Computed values

According to vdW-DF3-opt2, LiNbO3-type LiTaO$_3$ has a computed bandgap of 3.78 eV. In the lab, LiTaO3 (R3c) shows a band gap of 4.7 eV.
At the HSE06 with spin-orbit coupling level, beta-Ga$_2$O$_3$ (structure relaxed at the r²SCAN level) shows a computed bandgap of 4.18 eV. In experiments on it, the band gap is 4.8 eV.
According to r2SCAN0, NaCl-type GdN has a computed bandgap of 0.79 eV. When GdN (Fm-3m) is measured, the band gap is 0.95 eV (film, 95 nm, optical absorption).
According to HSE, P-phase NaNbO$_3$ has a computed bandgap of 3.84 eV. When it is measured, the band gap is 3.4 eV (photoconductivity).
According to HISS, K3CdB5O10 (space group P21/c) (on the r2SCAN structure) has a computed bandgap of 6.60 eV.
According to G0W0 from r2SCAN, LaFeO$_3$ perovskite (space group #62) (structure optimized with r2SCAN+U) has a computed bandgap of 2.84 eV.
According to GGA-PBEsol, FeSi$_2$ (space group #64) has a computed bandgap of 0.74 eV. In experiments on FeSi2 (Cmce), the band gap is 0.87 eV (β, orthorhombic, 298 K, direct).
At the PBE0 level, AsSeI (space group #14) (at the r2SCAN+rVV10 geometry) (remark: it relaxed far from the starting structure) shows a computed bandgap of 2.71 eV.